[PET-OMat-S (machine-learned potential)] Mo6Pt7 (R-3m, rhombohedral): volume = 16 Å³ per atom
[PET-OMat-S (machine-learned potential)] GaCu2Ag (P4/mmm, tetragonal): volume = 14 Å³ per atom
[MACE-MPA-0 (machine-learned potential)] NaLiInGaS4 (P1, triclinic): volume = 25 Å³ per atom
[MACE-MPA-0 (machine-learned potential)] La3Cd4 (Immm, orthorhombic): volume = 29 Å³ per atom
[MACE-MPA-0 (machine-learned potential)] WMoC (Pca2_1, orthorhombic), -0.8% axial strain in the [001] direction: volume = 13 Å³ per atom
[hybrid DFT (HSE06)] IrPt5 (C2/m, monoclinic), at 16 GPa: volume = 14 Å³ per atom
[DFT (LDA)] disodium oxide (Fd-3m, cubic): volume = 39 Å³ per atom; vs experimental value: Na2O (Fm-3m): volume = 14.25 Å³/atom (diffraction)
[optPBE-vdW] mercury oxide (Pm-3m, cubic): volume = 14 Å³ per atom; vs experimental value: HgO (Imm2): volume = 16.13 Å³/atom (diffraction)
[hybrid DFT (HSE06)] CuAgMgSiSe2Te2 (C2): volume = 26 Å³ per atom
[PET-OMAD-S (machine-learned potential)] Sn2Ge3Se2Te3 (Imm2, orthorhombic): volume = 26 Å³ per atom
[hybrid DFT (HSE06)] SrGaAlS4 (P4/nbm, tetragonal): volume = 24 Å³ per atom
[optB88-vdW] HgBr2 (Cmc21) (remark: doubtful: it relaxed to a cell whose proportions differ from the given one's by over 8%): volume = 28 Å³ per atom; vs experimental value: volume = 32.73 Å³/atom (diffraction)
[DFT (r2SCAN)] Mg2NiAl (P63/mmc), -1.5% uniaxial strain along [1-100]: volume = 17 Å³ per atom
[DFT (r2SCAN)] CdHgS2 (R3m, rhombohedral), biaxial ε_∥ = +1.5%, (10-10) plane: volume = 26 Å³ per atom
[HSE06+D3] 3R-Lu2CCl2: volume = 21 Å³ per atom
[DFT (LDA)] Sr2ZnO2I2 (C2/m, monoclinic): volume = 23 Å³ per atom
[DFT (PBEsol)] Li5RhO4 (C2/m, monoclinic): volume = 10 Å³ per atom
[DFT (r2SCAN)] La4Sc4Ge4CN (Cmmm, orthorhombic): volume = 23 Å³ per atom
[DFT (PBEsol)] CsFeSb (P4/nmm, tetragonal): volume = 36 Å³ per atom
[MACE-MPA-0 (machine-learned potential)] Heusler TiCo2Sn (Fm-3m): volume = 14 Å³ per atom; vs experimental value: volume = 14.02 Å³/atom (diffraction)
[DFT (r2SCAN)] PtI2Br (C2/c, monoclinic), biaxial ε_∥ = +1%, (001) plane: volume = 34 Å³ per atom
[PET-OMAD-S (machine-learned potential)] Zr6PtSn (Pm-3): volume = 20 Å³ per atom
[DFT (r2SCAN)] YFO (P4mm, tetragonal) (remark: not the ground state): volume = 13 Å³ per atom; vs experimental value: YFeO3 (Pnma): volume = 11.19 Å³/atom (diffraction)
[SCAN+rVV10] PtAuPb2 (P-3m1, trigonal): volume = 23 Å³ per atom